HSE predicts that TaNb2TiN4 (space group P3m1, trigonal) (remark: doubtful: it includes the strain energy of another functional's geometry) has a ΔEf of -1.3 eV per atom.
GGA-PBEsol gives Pb4Cd2Se5Te (space group P-3m1, trigonal) a ΔEf of -0.5 eV per atom.
HSE predicts that LaHfP2 (space group R-3m, rhombohedral) has a ΔEf of -1.6 eV per atom.
HSE gives Ga4PAs2Sb (space group P-4m2, tetragonal) a ΔEf of -0.4 eV per atom.
r²SCAN gives Fe6SbSi (space group P4/mmm, tetragonal) (remark: doubtful: it relaxed to a cell whose proportions differ from the given one's by over 8%) a ΔEf of 0.0 eV per atom.
r²SCAN+SOC gives Mg3Cu3S4Te2 (space group P3m1, trigonal) a ΔEf of -0.6 eV per atom.
vdW-DF predicts that Sc6Ir3RuTl2 (space group I4mm, tetragonal) (remark: doubtful: it includes the strain energy of another functional's geometry) has a ΔEf of -0.7 eV per atom.
r²SCAN predicts that CuBiHfS4 (space group Imma, orthorhombic) has a ΔEf of -1.0 eV per atom.
LDA gives Cs2Ge2O3 (space group R-3m, rhombohedral) a ΔEf of -1.6 eV per atom.
GGA-PBEsol predicts that Mg6ZnAl (space group Pm-3, cubic) has a ΔEf of 0.0 eV per atom.
HSE gives NaH2N (space group Pmmn, orthorhombic) (remark: doubtful: it includes the strain energy of another functional's geometry) a ΔEf of -0.3 eV per atom. In the lab, NaH2N (Fddd) shows a formation enthalpy of -28.4 kcal/mol, or -0.308 eV/atom (298 K).
vdW-DF-C09 predicts that ZrAuZn4 (space group P6/mmm) has a ΔEf of -0.3 eV per atom.
GGA-PBEsol gives RbNbO3 (space group R3m, rhombohedral) a ΔEf of -2.6 eV per atom.
r²SCAN predicts that Fr2TlInI6 (space group Fm-3m, cubic) has a ΔEf of -1.3 eV per atom.
PET-OMat-S (machine-learned potential) predicts that Nb2Co3Al (space group Cmmm, orthorhombic) has a ΔEf of -0.2 eV per atom.
PBEsol+D3(BJ) gives PbCl2-type CdF2 a ΔEf of -2.2 eV per atom. When CdF2 (Fm-3m) is measured, the formation enthalpy is -700 kJ/mol (298 K, thermochemical tables).